- potassium zinc pyrophosphate (space group P42/mnm): r²SCAN+rVV10 average volume per atom 14 Å3/atom [measured: volume 14.56 Å³/atom (diffraction)]
- CrCo2Br6 (space group Pnnm): r²SCAN+U highest magnetic moment on any atom 3.56 μB, μ_0M_s 0.00 T, energy change from FM to the most stable non-FM ordering -33 meV per magnetic atom
- Lu2EuO4 (space group Pnma): r2SCAN average volume per atom 14 Å3/atom
- AuBiCs2F6 (space group Fm-3m): r²SCAN+rVV10 density ρ 6.36 g/cm^3, energy of cohesion 3.63 eV/atom
- Pt2RhCo2 (space group P4/m): r2SCAN density ρ 15.01 g/cm^3, energy above the convex hull of competing phases 27 meV per atom, energy of cohesion 5.34 eV/atom, total DOS at the Fermi energy 0.80 per eV per atom
- AlCoCsO4 (space group Pna21): r2SCAN density ρ 3.81 g/cm^3, energy above the convex hull of competing phases 108 meV per atom, energy of cohesion 4.91 eV/atom
- NiNd2O4 (space group Cmce): r²SCAN+U (remark: 4f moments left out) highest magnetic moment on any atom 1.61 μB, μ_0M_s 0.00 T, energy change from FM to the most stable non-FM ordering -120 meV per magnetic atom [measured: NiNd2O4 (low-temperature tetragonal (LTT) Ruddlesden-Popper, P42/ncm): ordered moment 3.2 μB (powder, for Nd, 1.5 K, earlier experiment)]
- KCu2AuO4 (space group P4/mmm): a learned potential, on a structure that the potential relaxed and DFT didn't equilibrium volume V_0 from ML force field relaxation only (no DFT relaxation) 14.93 Å3/atom, formation energy from a machine-learning potential on its own relaxed structure without DFT relaxation -0.704 eV/atom, ΔE_MLIP vs. competing phases (MLIP-relaxed, not DFT-relaxed) 118 meV per atom
- PdNi (space group P4/mmm): r2SCAN formation energy from the elements 0.0 eV/atom
- NO2Br (space group Pmmn): r²SCAN+D4 density ρ 2.60 g/cm^3, energy above the convex hull of competing phases 79 meV per atom
- SnTa5Si2 (space group I4/mcm): r2SCAN formation energy from the elements -0.5 eV/atom
- NaB(OH)4 (space group P212121): r²SCAN+rVV10 calculated min. direct gap 5.40 eV
- polar lithium osmate: r2SCAN energy change from FM to the most stable non-FM ordering -228.8 meV per magnetic atom
- LuCsCl4 (space group I41/a): PBE net spin moment 0.0 μ_B/atom
- CaFeF6 (space group Cc), metal: Li, role: cathode, start: crystal: r²SCAN+U (remark: the crystal is unstable) V_avg (vs. Li, lower cutoff 1.5 V) 3.76 V
- InIr2Ca2 (space group C2/c): r2SCAN calculated band-gap energy 0.0 eV
- TiRb4Te4 (space group I-42m): r²SCAN+rVV10 density ρ 3.07 g/cm^3, energy of cohesion 3.06 eV/atom
- TcVCl6 (space group P-1): r²SCAN+U+rVV10 net spin moment 0.0 μ_B/atom
- silicon dibromide (space group P-1): r²SCAN+D4 average volume per atom 29 Å3/atom [measured: SiBr2 (C2/c): volume 34.42 Å³/atom (250 K, diffraction)]
- PtRhEr2H (space group P4/mmm): r2SCAN density ρ 12.78 g/cm^3, total DOS at the Fermi energy 0.386 per eV per atom
- Tl2HgF4 (space group P4/mmm): r2SCAN density ρ 7.52 g/cm^3, energy above the convex hull of competing phases 164 meV per atom, energy of cohesion 2.80 eV/atom
- chromium arsenate (space group Cmmm): r²SCAN+U average volume per atom 10 Å3/atom
- NaAgP2S6 (space group C2): HSE06 formation energy from the elements -0.4 eV/atom
- K4As2O7 (space group C2/m): PBE average volume per atom 19 Å3/atom